Relaxed structures from a DFT study of B on Ta's site in SrBi2Ta2O9 (Cmc21)

They can include metastable forms and reference structures, such as a clean host or a free molecule. Learned potentials proposed many of the starting structures, and made any amorphous part.

A periodic cell (BBi36O162Sr18Ta35, charge -1, atomic moments summing to 0.9 μB), relaxed in r2SCAN:
252
Lattice="12.5713 8.3291 0 12.5713 -8.3291 0 0 0 -16.6749" pbc="T T T"
Sr 12.745 -6.913 -16.532
Bi 5.037 1.535 -16.398
Bi 7.546 -1.209 -16.296
Bi 17.575 -1.186 -16.305
Bi 20.139 1.596 -16.262
Bi 7.529 4.372 -16.278
Bi 17.591 4.369 -16.331
O 10.413 -2.649 -15.568
O 14.761 -2.589 -15.616
O 22.846 0.115 -15.569
O 2.06 -0.039 -15.536
O 14.706 2.847 -15.51
O 10.482 2.889 -15.542
O 14.241 5.55 -15.462
O 10.804 -5.449 -15.365
O 14.352 -5.362 -15.41
O 10.912 0.073 -15.394
O 14.244 0.075 -15.395
O 10.915 5.654 -15.381
O 6.299 -2.671 -15.117
O 18.806 -2.689 -15.095
O 6.268 0.105 -15.115
O 18.877 0.085 -15.1
O 6.197 2.837 -15.061
O 18.808 2.904 -15.125
O 21.073 1.871 -14.159
O 12.587 -1.703 -14.1
O 8.648 -0.974 -14.114
O 16.514 -0.958 -14.108
O 12.585 3.929 -14.057
O 8.641 4.575 -14.139
O 16.524 4.59 -14.133
O 12.3 -7.151 -14.019
Sr 12.667 -4.338 -13.958
Ta 10.502 -1.392 -14.028
Ta 14.67 -1.393 -14.041
Sr 12.585 1.42 -13.995
Ta 22.977 1.37 -13.993
Ta 10.499 4.216 -14.024
Ta 14.676 4.21 -14.043
Sr 12.719 7.1 -14.036
Bi 7.512 -4.357 -13.575
Bi 20.076 -1.567 -13.545
Bi 5.011 -1.541 -13.528
Bi 7.574 1.183 -13.525
Bi 17.584 1.194 -13.518
O 3.862 1.737 -13.501
Bi 17.592 -4.447 -13.406
B 2.629 1.496 -12.949
O 14.74 -2.918 -12.81
O 22.807 -0.111 -12.754
O 10.456 2.71 -12.765
O 10.456 -2.848 -12.736
O 14.698 2.745 -12.733
O 14.313 5.615 -12.685
O 10.708 -5.607 -12.572
O 10.916 -0.053 -12.638
O 14.259 -0.064 -12.63
O 2.247 0.202 -12.623
O 10.888 5.516 -12.618
O 14.428 -5.76 -12.532
O 18.815 -2.907 -12.35
O 6.274 -2.845 -12.33
O 6.288 -0.092 -12.328
O 18.866 -0.101 -12.323
O 6.355 2.659 -12.271
O 18.824 2.704 -12.321
O 12.646 -4.001 -11.383
O 8.649 0.981 -11.367
O 16.515 0.997 -11.354
O 12.589 7.265 -11.396
O 16.566 -4.492 -11.322
O 21.183 -1.825 -11.28
O 3.95 -1.708 -11.343
Ta 23.018 -1.397 -11.255
Ta 10.49 1.385 -11.257
Ta 14.664 1.383 -11.251
O 12.583 1.66 -11.324
Sr 12.602 4.184 -11.25
Sr 12.557 -6.904 -11.248
O 8.567 -4.45 -11.214
Ta 10.405 -4.177 -11.237
Ta 14.684 -4.15 -11.212
Sr 12.568 -1.417 -11.224
Ta 2.101 -1.344 -11.235
Bi 7.55 -1.257 -10.764
Bi 17.607 4.344 -10.767
Bi 17.579 -1.208 -10.72
Bi 5.088 1.519 -10.704
Bi 20.095 1.572 -10.736
Bi 7.573 4.34 -10.7
O 10.553 -2.677 -9.981
O 14.694 -2.653 -10.012
O 23.048 0.097 -9.99
O 10.461 2.873 -9.991
O 14.699 2.873 -9.979
O 2.1 0.093 -9.919
O 10.896 0.07 -9.853
O 10.925 5.633 -9.856
O 14.279 5.652 -9.882
O 10.882 -5.464 -9.834
O 14.329 -5.452 -9.798
O 14.268 0.075 -9.848
O 6.301 -2.688 -9.555
O 18.84 -2.682 -9.553
O 6.309 0.071 -9.551
O 18.867 0.107 -9.555
O 6.333 2.858 -9.506
O 18.82 2.874 -9.549
O 8.639 -1.029 -8.579
O 16.523 -0.994 -8.575
O 21.198 1.779 -8.58
O 12.586 3.935 -8.563
O 8.648 4.573 -8.591
O 16.517 4.583 -8.562
O 12.571 -7.146 -8.535
Ta 10.481 -6.918 -8.465
O 12.599 -1.623 -8.528
Ta 10.486 -1.368 -8.463
O 3.97 1.752 -8.502
Ta 10.502 4.195 -8.473
Ta 14.674 4.188 -8.463
Ta 14.686 -6.91 -8.435
Sr 12.562 -4.151 -8.414
Ta 14.666 -1.354 -8.444
Sr 12.578 1.413 -8.442
Sr 12.579 6.987 -8.434
Bi 7.544 -4.335 -7.974
Bi 5.03 -1.566 -7.961
Bi 20.12 -1.549 -7.957
Bi 17.601 1.23 -7.95
Bi 17.614 -4.345 -7.949
Bi 7.562 1.212 -7.939
O 10.47 -2.855 -7.206
O 14.707 -2.873 -7.232
O 2.097 -0.067 -7.178
O 23.033 -0.08 -7.214
O 10.471 2.707 -7.216
O 14.695 2.715 -7.205
O 10.862 -5.607 -7.056
O 10.887 -0.046 -7.077
O 14.282 -0.044 -7.066
O 10.886 5.505 -7.074
O 14.26 5.518 -7.086
O 14.261 -5.602 -7.041
O 6.302 -2.871 -6.777
O 18.858 -2.873 -6.777
O 6.283 -0.098 -6.763
O 18.876 -0.088 -6.776
O 6.316 2.682 -6.752
O 18.851 2.69 -6.775
O 8.624 -4.53 -5.781
O 16.523 -4.544 -5.77
O 12.572 -3.898 -5.76
O 3.945 -1.767 -5.794
O 21.203 -1.767 -5.8
O 8.633 1.012 -5.795
O 16.526 1.024 -5.785
O 12.576 1.653 -5.77
O 12.567 7.197 -5.755
Ta 10.474 -4.166 -5.669
Ta 14.672 -4.163 -5.674
Ta 2.098 -1.386 -5.673
Ta 23.051 -1.379 -5.675
Ta 10.483 1.392 -5.682
Ta 14.678 1.399 -5.665
Sr 12.574 4.173 -5.653
Sr 12.568 -6.936 -5.644
Sr 12.567 -1.379 -5.647
Bi 7.548 -1.221 -5.176
Bi 17.616 -1.204 -5.174
Bi 5.038 1.574 -5.172
Bi 20.136 1.582 -5.171
Bi 7.56 4.343 -5.171
Bi 17.607 4.337 -5.183
O 14.689 -2.641 -4.468
O 10.433 -2.655 -4.441
O 2.124 0.105 -4.427
O 23.016 0.116 -4.44
O 10.44 2.882 -4.441
O 14.701 2.883 -4.428
O 10.881 -5.462 -4.267
O 14.268 -5.466 -4.273
O 10.867 0.084 -4.287
O 14.264 0.089 -4.293
O 10.869 5.627 -4.284
O 14.262 5.618 -4.298
O 6.292 -2.669 -4.007
O 18.867 -2.662 -4.001
O 6.288 0.104 -3.986
O 18.885 0.114 -3.995
O 6.321 2.865 -3.978
O 18.847 2.877 -3.998
O 12.563 -7.191 -3.005
O 12.557 -1.608 -3.001
O 8.621 -0.975 -2.982
O 16.527 -1.001 -3.013
O 3.941 1.78 -2.986
O 21.218 1.816 -3.01
O 12.565 3.897 -3.009
O 8.626 4.547 -2.999
O 16.519 4.588 -2.993
Ta 10.496 -6.923 -2.869
Ta 14.658 -6.919 -2.886
Ta 10.476 -1.376 -2.893
Ta 14.678 -1.374 -2.901
Sr 12.573 1.394 -2.871
Ta 10.482 4.182 -2.894
Ta 14.665 4.199 -2.885
Sr 12.57 6.959 -2.86
Sr 12.584 -4.144 -2.839
Bi 7.573 -4.343 -2.388
Bi 17.575 -4.32 -2.4
Bi 5.007 -1.576 -2.406
Bi 20.14 -1.575 -2.381
Bi 7.55 1.213 -2.425
Bi 17.624 1.219 -2.408
O 10.454 -2.875 -1.67
O 14.652 -2.852 -1.705
O 2.114 -0.101 -1.669
O 22.944 -0.13 -1.686
O 10.457 2.678 -1.651
O 14.706 2.699 -1.635
O 10.909 -5.646 -1.467
O 14.262 -5.61 -1.499
O 10.879 -0.059 -1.495
O 14.272 -0.048 -1.512
O 10.883 5.478 -1.506
O 14.206 5.482 -1.542
O 18.85 -2.89 -1.218
O 6.317 -2.839 -1.219
O 18.865 -0.113 -1.219
O 6.24 -0.043 -1.184
O 6.265 2.649 -1.207
O 18.835 2.708 -1.224
O 8.631 -4.55 -0.258
O 16.568 -4.534 -0.306
O 12.556 -3.897 -0.187
O 21.202 -1.891 -0.22
O 3.976 -1.77 -0.249
O 8.635 1.012 -0.193
O 16.52 0.987 -0.204
O 12.584 1.651 -0.206
O 12.507 7.231 -0.21
Ta 10.5 -4.185 -0.101
Ta 14.712 -4.192 -0.083
Ta 2.124 -1.361 -0.099
Sr 12.591 -1.404 -0.097
Ta 23.057 -1.374 -0.115
Ta 10.481 1.382 -0.113
Ta 14.671 1.379 -0.118
Sr 12.569 4.166 -0.1

A periodic cell (BBi36O162Sr18Ta35, charge +1, atomic moments summing to 0.9 μB), relaxed in r2SCAN with forces of up to 0.22 eV/Å left:
252
Lattice="12.5713 8.3291 0 12.5713 -8.3291 0 0 0 -16.6749" pbc="T T T"
Bi 5.087 1.534 -16.511
Bi 20.093 1.566 -16.353
Bi 7.55 -1.208 -16.283
Bi 17.572 -1.176 -16.3
Bi 7.516 4.346 -16.287
Bi 17.596 4.35 -16.295
O 14.745 -2.619 -15.592
O 14.264 -5.385 -15.489
O 10.461 -2.734 -15.51
O 23.062 0.058 -15.503
O 10.436 2.819 -15.516
O 14.679 2.862 -15.529
O 10.94 -5.548 -15.387
O 10.886 0.029 -15.41
O 14.273 0.078 -15.384
O 10.815 5.563 -15.411
O 14.262 5.592 -15.368
O 2.062 0.056 -15.263
O 6.311 -2.702 -15.088
O 18.803 -2.703 -15.076
O 6.25 0.11 -15.136
O 18.875 0.09 -15.101
O 6.214 2.834 -15.136
O 18.848 2.869 -15.115
O 12.596 -1.656 -14.095
O 8.629 -1.037 -14.143
O 16.534 -0.983 -14.114
O 21.211 1.732 -14.076
O 12.543 3.916 -14.08
O 8.574 4.496 -14.122
O 16.515 4.54 -14.094
O 12.748 -7.371 -14.028
Sr 12.636 -4.195 -14.027
Ta 10.483 -1.394 -14.024
Ta 14.682 -1.384 -14.034
B 1.57 0.607 -14.001
Sr 12.566 1.385 -13.983
Ta 23.016 1.381 -14.021
Ta 10.424 4.132 -14.014
Ta 14.668 4.149 -14.003
Sr 12.457 6.781 -13.965
O 15.044 -6.41 -13.563
Bi 7.514 -4.314 -13.535
Bi 17.636 -4.224 -13.524
Bi 5 -1.588 -13.52
Bi 20.103 -1.53 -13.516
Bi 7.509 1.23 -13.549
Bi 17.598 1.218 -13.518
O 1.95 -0.228 -12.867
O 14.754 -2.924 -12.81
O 14.686 2.638 -12.772
O 14.3 -5.731 -12.654
O 10.498 -2.872 -12.742
O 23.032 -0.099 -12.739
O 10.434 2.658 -12.747
O 10.941 -5.642 -12.645
O 10.87 -0.08 -12.623
O 14.282 -0.1 -12.6
O 14.24 5.412 -12.58
O 10.791 5.453 -12.606
O 6.254 -0.096 -12.355
O 6.248 2.661 -12.393
O 6.29 -2.877 -12.332
O 18.823 -2.859 -12.343
O 18.876 -0.085 -12.324
O 18.848 2.692 -12.325
O 16.539 -4.566 -11.357
O 12.679 -3.979 -11.391
O 3.921 -1.76 -11.385
O 8.667 -4.556 -11.34
Ta 10.503 -4.207 -11.26
O 21.149 -1.762 -11.333
O 8.611 0.986 -11.331
O 16.522 1.003 -11.317
O 12.566 1.614 -11.314
Ta 14.637 6.918 -11.279
O 12.521 7.117 -11.283
Sr 12.572 -7.011 -11.239
Ta 14.721 -4.091 -11.183
Sr 12.565 -1.401 -11.217
Ta 10.458 1.353 -11.231
Ta 14.664 1.364 -11.234
Sr 12.536 4.138 -11.195
Ta 10.441 6.917 -11.221
Bi 7.531 -1.202 -10.758
Bi 17.587 -1.171 -10.705
Bi 5.023 1.57 -10.729
Bi 20.12 1.572 -10.737
Bi 17.595 4.331 -10.733
Bi 7.559 4.358 -10.697
O 10.56 -2.742 -9.97
O 14.757 -2.653 -9.98
O 2.097 0.088 -10.02
O 23.007 0.069 -9.961
O 10.451 2.834 -9.96
O 14.671 2.856 -9.973
O 10.922 -5.522 -9.867
O 14.296 -5.498 -9.883
O 10.883 0.028 -9.849
O 14.264 0.053 -9.831
O 10.822 5.594 -9.833
O 14.275 5.615 -9.848
O 6.287 -2.676 -9.556
O 6.305 2.869 -9.556
O 18.84 -2.671 -9.543
O 6.273 0.095 -9.55
O 18.88 0.114 -9.534
O 18.853 2.885 -9.549
O 8.639 -1.05 -8.584
O 3.952 1.755 -8.576
O 21.213 1.801 -8.566
O 8.601 4.523 -8.569
O 16.519 4.54 -8.553
O 12.581 -7.199 -8.542
Ta 10.484 -6.929 -8.458
O 12.604 -1.64 -8.523
Ta 10.484 -1.391 -8.458
O 16.528 -0.971 -8.544
Ta 2.098 1.391 -8.476
O 12.555 3.932 -8.534
Ta 14.668 4.187 -8.466
Sr 12.574 -4.163 -8.425
Ta 14.672 -1.331 -8.407
Sr 12.566 1.407 -8.431
Ta 10.463 4.168 -8.443
Sr 12.561 6.932 -8.437
Bi 7.553 -4.327 -7.962
Bi 17.604 -4.335 -7.953
Bi 5.029 -1.564 -7.963
Bi 20.111 -1.545 -7.951
Bi 7.543 1.214 -7.96
Bi 17.606 1.24 -7.945
O 10.473 -2.87 -7.19
O 14.711 -2.867 -7.215
O 2.125 -0.074 -7.185
O 23.033 -0.079 -7.187
O 10.444 2.685 -7.186
O 14.673 2.706 -7.188
O 10.892 -5.611 -7.068
O 14.279 -5.604 -7.095
O 10.877 -0.066 -7.069
O 10.855 5.489 -7.056
O 14.268 5.499 -7.064
O 14.278 -0.041 -7.043
O 6.3 -2.868 -6.763
O 18.843 -2.867 -6.77
O 6.277 -0.099 -6.771
O 18.878 -0.08 -6.763
O 6.306 2.677 -6.782
O 18.861 2.694 -6.761
O 8.636 -4.554 -5.776
O 16.531 -4.555 -5.784
O 12.588 -3.922 -5.753
O 3.947 -1.782 -5.774
O 21.195 -1.762 -5.771
O 8.625 1.001 -5.769
O 16.522 1.03 -5.766
O 12.57 1.646 -5.752
O 12.574 7.184 -5.753
Sr 12.587 -6.952 -5.652
Ta 10.485 -4.186 -5.672
Ta 14.678 -4.177 -5.684
Ta 10.475 1.371 -5.67
Ta 10.474 6.937 -5.666
Ta 14.673 6.929 -5.671
Sr 12.571 -1.394 -5.644
Ta 14.675 1.42 -5.648
Sr 12.575 4.169 -5.643
Bi 7.543 -1.221 -5.194
Bi 17.604 -1.194 -5.183
Bi 5.034 1.571 -5.18
Bi 20.134 1.582 -5.169
Bi 17.603 4.343 -5.182
Bi 7.553 4.352 -5.193
O 10.454 -2.696 -4.414
O 14.699 -2.674 -4.445
O 2.13 0.048 -4.36
O 23.026 0.086 -4.403
O 10.47 2.858 -4.399
O 14.693 2.881 -4.381
O 10.891 -5.498 -4.28
O 14.294 -5.511 -4.304
O 10.87 0.056 -4.283
O 14.254 0.078 -4.291
O 10.881 5.614 -4.275
O 14.266 5.612 -4.274
O 6.291 -2.669 -3.985
O 18.858 -2.664 -3.999
O 6.277 0.087 -3.99
O 18.878 0.108 -3.983
O 6.319 2.87 -4.007
O 18.859 2.883 -3.978
O 12.586 -7.201 -2.981
O 12.559 -1.623 -2.987
O 8.624 -0.983 -2.991
O 16.529 -0.978 -3.007
O 3.96 1.767 -2.975
O 21.22 1.804 -2.974
O 8.626 4.559 -2.993
O 16.528 4.582 -2.978
Ta 10.499 -6.929 -2.878
Ta 14.677 -6.918 -2.876
Sr 12.595 -4.144 -2.874
Ta 10.479 -1.388 -2.894
Ta 14.677 -1.364 -2.909
Sr 12.57 1.412 -2.873
O 12.584 3.949 -2.93
Ta 10.47 4.182 -2.892
Ta 14.671 4.222 -2.852
Sr 12.585 6.952 -2.842
Bi 7.578 1.192 -2.466
Bi 7.563 -4.333 -2.39
Bi 17.594 -4.297 -2.44
Bi 5.013 -1.584 -2.412
Bi 20.116 -1.556 -2.404
Bi 17.599 1.219 -2.424
O 14.665 -2.822 -1.681
O 14.267 -5.553 -1.558
O 10.426 -2.876 -1.634
O 23.018 -0.098 -1.626
O 10.456 2.694 -1.625
O 14.699 2.724 -1.608
O 10.929 -5.633 -1.489
O 10.884 -0.066 -1.508
O 2.107 0.019 -1.483
O 14.271 -0.032 -1.519
O 10.873 5.501 -1.496
O 14.318 5.553 -1.459
O 6.304 2.673 -1.257
O 18.841 -2.864 -1.223
O 6.291 -2.848 -1.199
O 18.874 -0.067 -1.209
O 6.248 -0.03 -1.21
O 18.84 2.699 -1.206
O 16.569 -4.535 -0.317
O 8.66 -4.598 -0.222
O 12.559 -3.878 -0.218
O 21.178 -1.773 -0.187
O 8.625 0.979 -0.229
O 16.521 0.991 -0.205
O 12.573 1.63 -0.19
Ta 10.519 -4.194 -0.12
Ta 14.719 -4.176 -0.123
O 3.941 -1.711 -0.136
Sr 12.602 -1.395 -0.104
Ta 10.472 1.357 -0.125
Ta 14.668 1.377 -0.119
Sr 12.574 4.157 -0.086
Ta 10.461 6.919 -0.118
O 12.575 7.171 -0.142
Sr 12.686 -6.933 -0.014
Ta 2.095 -1.346 -0.003

A periodic cell (BBi36O162Sr18Ta35, charge +3, atomic moments summing to 0.9 μB), relaxed in r2SCAN with forces of up to 0.14 eV/Å left:
252
Lattice="12.5713 8.3291 0 12.5713 -8.3291 0 0 0 -16.6749" pbc="T T T"
Bi 5.096 1.515 -16.492
Bi 20.042 1.551 -16.374
Bi 7.556 -1.212 -16.274
Bi 17.56 -1.191 -16.303
Bi 7.523 4.334 -16.288
Bi 17.59 4.353 -16.292
O 14.682 -2.839 -15.457
O 10.474 -2.721 -15.503
O 23.04 0.05 -15.494
O 2.003 0.2 -15.495
O 10.493 2.842 -15.496
O 14.71 2.838 -15.478
O 14.36 -5.737 -15.397
O 10.8 -5.545 -15.425
O 10.91 0.03 -15.395
O 14.293 -0.005 -15.402
O 10.887 5.596 -15.403
O 14.283 5.633 -15.398
O 6.32 -2.704 -15.086
O 18.808 -2.721 -15.061
O 6.259 0.099 -15.115
O 18.867 0.074 -15.113
O 6.212 2.836 -15.105
O 18.817 2.854 -15.115
B 13.952 -6.998 -14.976
O 12.76 -7.133 -14.303
O 12.606 -1.678 -14.067
O 16.53 -1.054 -14.137
O 8.639 -1.034 -14.125
O 12.606 3.945 -14.056
O 8.633 4.545 -14.11
O 16.539 4.552 -14.117
Sr 12.629 -4.235 -14.041
Ta 10.49 -1.389 -14.012
Ta 14.676 -1.42 -14.003
Sr 12.598 1.396 -13.993
Ta 22.958 1.407 -14.045
O 21.147 1.671 -14.013
Ta 10.477 4.178 -14.011
Ta 14.68 4.198 -14.011
Sr 12.571 6.984 -14.032
Bi 7.503 -4.322 -13.547
Bi 17.672 -4.2 -13.514
Bi 5.025 -1.592 -13.51
Bi 20.117 -1.51 -13.548
Bi 7.517 1.229 -13.531
Bi 17.594 1.22 -13.512
O 2.409 0.24 -12.752
O 10.922 -5.627 -12.667
O 10.517 -2.859 -12.723
O 14.758 -2.938 -12.743
O 23.195 -0.046 -12.749
O 2.9 1.481 -12.654
O 10.491 2.71 -12.725
O 14.696 2.758 -12.689
O 14.342 5.633 -12.667
O 10.896 -0.06 -12.627
O 14.313 -0.087 -12.612
O 10.909 5.515 -12.63
O 14.457 -5.896 -12.476
O 6.276 2.685 -12.355
O 6.309 -2.88 -12.327
O 18.86 -2.838 -12.34
O 6.259 -0.083 -12.333
O 18.877 -0.088 -12.328
O 18.826 2.695 -12.328
O 12.703 -4.057 -11.411
O 21.236 -1.706 -11.367
O 12.689 7.231 -11.366
O 8.663 -4.545 -11.34
O 16.57 -4.542 -11.259
Ta 10.493 -4.208 -11.261
O 3.969 -1.744 -11.331
O 8.637 1.008 -11.337
O 16.532 1.007 -11.331
O 12.602 1.609 -11.314
Ta 10.503 6.933 -11.255
Sr 12.542 -6.949 -11.16
Sr 12.582 -1.418 -11.217
Ta 10.483 1.362 -11.243
Ta 14.677 1.372 -11.219
Sr 12.593 4.125 -11.24
Ta 14.741 -4.103 -11.127
Ta 14.678 6.865 -11.11
Bi 7.546 -1.206 -10.747
Bi 17.601 -1.189 -10.718
Bi 5.074 1.591 -10.675
Bi 20.108 1.564 -10.745
Bi 17.609 4.329 -10.728
Bi 7.581 4.351 -10.696
O 10.594 -2.744 -9.968
O 2.16 0.134 -10.011
O 23.095 0.067 -9.96
O 10.498 2.842 -9.961
O 10.9 -5.516 -9.856
O 14.721 -2.654 -9.941
O 10.897 0.036 -9.854
O 14.702 2.848 -9.934
O 10.946 5.614 -9.875
O 14.313 -5.467 -9.786
O 14.295 0.061 -9.817
O 14.297 5.61 -9.8
O 18.867 -2.664 -9.552
O 6.307 -2.68 -9.545
O 6.302 0.093 -9.52
O 18.873 0.112 -9.538
O 6.366 2.882 -9.512
O 18.845 2.873 -9.549
O 8.653 -1.049 -8.587
O 21.203 1.757 -8.573
O 8.667 4.571 -8.611
O 12.598 -7.179 -8.514
O 12.611 -1.623 -8.503
Ta 10.499 -1.384 -8.463
O 16.538 -0.998 -8.529
O 3.983 1.761 -8.513
O 12.602 3.917 -8.524
Ta 10.513 4.169 -8.468
O 16.526 4.545 -8.536
Ta 10.474 -6.931 -8.447
Sr 12.568 -4.162 -8.394
Ta 14.683 -1.335 -8.389
Ta 2.121 1.407 -8.431
Sr 12.575 1.386 -8.425
Ta 14.695 4.117 -8.388
Sr 12.562 6.96 -8.38
Bi 7.541 -4.326 -7.962
Bi 5.048 -1.551 -7.96
Bi 20.12 -1.545 -7.951
Bi 17.598 1.22 -7.956
Bi 17.617 -4.337 -7.928
Bi 7.577 1.211 -7.933
O 10.475 -2.856 -7.181
O 14.706 -2.858 -7.169
O 2.125 -0.112 -7.205
O 23.035 -0.084 -7.181
O 10.473 2.704 -7.18
O 10.868 -5.603 -7.072
O 10.881 -0.059 -7.069
O 14.725 2.676 -7.14
O 10.886 5.493 -7.073
O 14.295 -5.62 -7.037
O 14.287 -0.047 -7.017
O 14.275 5.477 -7.042
O 6.309 -2.862 -6.759
O 18.858 -2.871 -6.764
O 6.295 -0.097 -6.752
O 18.867 -0.09 -6.759
O 6.324 2.675 -6.752
O 18.83 2.699 -6.773
O 16.537 -4.551 -5.759
O 8.612 -4.532 -5.777
O 3.96 -1.764 -5.758
O 21.194 -1.793 -5.783
Sr 12.565 -6.953 -5.65
Ta 10.458 -4.171 -5.679
Ta 14.683 -4.179 -5.66
O 12.577 -3.933 -5.733
O 8.642 0.998 -5.75
O 16.533 0.994 -5.725
Ta 10.491 1.371 -5.67
O 12.59 1.627 -5.727
Ta 10.47 6.905 -5.68
Ta 14.681 6.918 -5.669
O 12.569 7.176 -5.734
Sr 12.572 -1.41 -5.631
Ta 14.69 1.366 -5.603
Sr 12.573 4.154 -5.62
Bi 7.55 -1.233 -5.184
Bi 17.599 -1.222 -5.183
Bi 5.049 1.555 -5.181
Bi 20.081 1.561 -5.193
Bi 7.558 4.335 -5.178
Bi 17.588 4.347 -5.197
O 10.456 -2.713 -4.38
O 14.697 -2.716 -4.373
O 2.105 0.08 -4.41
O 22.988 0.054 -4.404
O 10.475 2.844 -4.387
O 14.701 2.854 -4.359
O 10.842 -5.524 -4.311
O 14.271 -5.505 -4.277
O 10.89 0.045 -4.277
O 10.865 5.589 -4.285
O 14.283 5.604 -4.269
O 14.283 0.036 -4.244
O 6.295 -2.69 -3.982
O 18.85 -2.693 -3.984
O 6.29 0.079 -3.978
O 18.865 0.077 -3.982
O 6.319 2.853 -3.978
O 18.809 2.868 -3.992
O 12.532 -7.186 -2.964
O 12.581 -1.647 -2.953
O 8.631 -0.994 -2.959
O 16.525 -1.039 -2.953
O 3.95 1.765 -2.96
O 21.128 1.752 -3.01
O 8.622 4.535 -2.977
O 16.528 4.581 -2.965
Ta 14.674 -6.931 -2.913
Sr 12.542 -4.172 -2.893
Ta 10.485 -1.366 -2.886
Ta 14.674 -1.399 -2.862
Ta 22.97 1.396 -2.948
O 12.587 3.943 -2.928
Ta 10.468 4.165 -2.885
Ta 14.682 4.192 -2.861
Sr 12.563 6.944 -2.89
Sr 12.582 1.404 -2.845
Bi 7.495 -4.318 -2.429
Bi 17.6 -4.319 -2.437
Bi 5.012 -1.567 -2.414
Bi 20.103 -1.576 -2.4
Bi 7.582 1.192 -2.45
Bi 17.58 1.198 -2.428
O 10.767 -5.562 -1.567
O 14.661 -2.886 -1.567
O 10.493 -2.829 -1.586
O 2.092 -0.068 -1.623
O 22.996 -0.041 -1.594
O 10.478 2.699 -1.601
O 14.71 2.708 -1.588
O 14.223 -5.63 -1.516
O 14.275 -0.065 -1.486
O 10.899 -0.046 -1.497
O 10.858 5.512 -1.507
O 14.301 5.534 -1.473
O 18.839 -2.882 -1.202
O 6.285 -2.841 -1.208
O 18.878 -0.068 -1.202
O 6.256 -0.03 -1.197
O 6.306 2.67 -1.229
O 18.805 2.693 -1.218
Sr 12.354 -6.97 -0.357
O 16.506 -4.6 -0.285
O 8.573 -4.505 -0.192
O 21.172 -1.802 -0.169
O 3.938 -1.674 -0.159
O 8.642 0.995 -0.192
O 16.526 0.968 -0.195
O 12.6 1.63 -0.158
O 12.555 7.187 -0.194
Ta 10.416 -4.173 -0.126
Ta 14.664 -4.245 -0.13
O 12.572 -4.031 -0.121
Ta 2.08 -1.362 -0.112
Sr 12.578 -1.45 -0.091
Ta 10.486 1.363 -0.099
Ta 14.673 1.362 -0.095
Sr 12.583 4.158 -0.09
Ta 10.45 6.904 -0.12

A periodic cell (BBi16O72Sr8Ta15, charge -2), relaxed in r2SCAN with forces of up to 0.42 eV/Å left:
112
Lattice="0 0 -11.1166 0 11.1055 -5.5583 12.5713 -2.7764 0" pbc="T T T"
O 10.244 8.481 -15.613
O 1.671 8.394 -15.433
O 6.348 8.43 -15.121
O 12.518 3.966 -14.094
O 8.611 4.602 -14.119
O 3.963 7.341 -14.132
Ta 10.483 4.206 -14.019
Ta 2.117 6.953 -14.049
Sr 0.041 9.776 -14.008
Bi 5.025 3.974 -13.504
Bi 7.575 6.757 -13.509
Bi 5.105 9.56 -13.543
O 10.402 2.681 -12.827
O 2.073 5.532 -12.767
O 10.219 8.208 -12.788
O 1.703 2.774 -12.646
O 10.861 5.515 -12.614
O 1.686 8.301 -12.641
O 6.309 2.697 -12.318
O 6.28 5.467 -12.327
O 6.339 8.247 -12.317
O 8.636 1.018 -11.361
O 3.995 3.82 -11.376
O 0.006 10.066 -11.411
O 12.537 1.707 -11.348
O 8.622 6.497 -11.26
O 3.956 9.335 -11.329
Ta 2.109 9.747 -11.303
Ta 10.512 1.413 -11.228
Ta 2.139 4.161 -11.211
Sr 0.031 6.968 -11.235
Ta 10.459 6.962 -11.239
Sr 0.117 1.462 -11.033
Bi 7.615 -1.167 -10.718
Bi 4.942 1.508 -10.663
Bi 7.481 4.325 -10.74
Bi 5.024 7.168 -10.749
O 10.429 2.952 -10.044
O 2.162 5.737 -10.005
O 10.464 8.463 -10.016
O 1.703 2.961 -9.908
O 1.681 8.472 -9.876
O 2.198 -0.023 -9.774
O 10.832 0.133 -9.822
O 10.938 5.664 -9.844
O 6.273 0.105 -9.58
O 6.324 8.443 -9.561
O 6.191 2.857 -9.516
O 6.216 5.626 -9.52
O 8.537 -0.89 -8.602
B 2.78 0.431 -8.556
O 3.892 1.189 -8.576
O 8.648 4.591 -8.56
O 0.023 6.685 -8.555
O 3.939 7.398 -8.586
O 12.309 -1.695 -8.544
Ta 10.499 4.206 -8.471
Ta 2.091 6.99 -8.482
Ta 10.448 -1.381 -8.43
Sr 0.109 4.066 -8.409
Sr 0.005 9.787 -8.439
Bi 7.581 1.203 -7.973
Bi 7.564 6.776 -7.992
Bi 5.066 9.57 -7.982
Bi 5.033 4.047 -7.918
O 2.262 -0.133 -7.371
O 10.435 2.689 -7.257
O 10.467 8.218 -7.274
O 2.162 5.591 -7.157
O 10.927 5.506 -7.074
O 1.676 8.365 -7.086
O 10.808 -0.061 -7.032
O 1.688 2.875 -6.976
O 6.297 -0.074 -6.772
O 6.288 2.698 -6.769
O 6.275 5.459 -6.801
O 6.299 8.223 -6.799
O 8.629 6.527 -5.864
O 8.61 1.035 -5.785
Sr 0.106 1.459 -5.771
O 3.946 9.367 -5.775
Ta 10.489 1.426 -5.682
O 12.507 1.702 -5.724
O 4.031 3.873 -5.692
Ta 2.156 4.133 -5.729
Sr 0.022 6.953 -5.655
Ta 10.464 6.985 -5.69
O 12.561 7.286 -5.688
Ta 2.101 9.722 -5.677
Bi 7.593 -1.16 -5.176
Bi 5.05 1.583 -5.196
Bi 7.57 4.337 -5.163
Bi 5.06 7.133 -5.181
O 2.132 0.136 -4.458
O 10.379 2.952 -4.472
O 2.036 5.694 -4.404
O 10.867 0.118 -4.271
O 10.855 5.678 -4.292
O 1.722 2.898 -4.249
O 6.281 0.104 -4.004
O 6.326 2.871 -3.987
O 6.309 5.681 -4.013
O 8.653 -0.985 -3.001
O 0.018 1.174 -3.025
O 3.957 1.782 -2.988
Ta 10.515 -1.334 -2.902
Ta 2.093 1.455 -2.913
Sr 0.035 4.222 -2.88
Bi 7.561 1.244 -2.367
O 2.098 0.014 -1.557
O 10.913 -0.074 -1.478
O 6.282 -0.083 -1.224
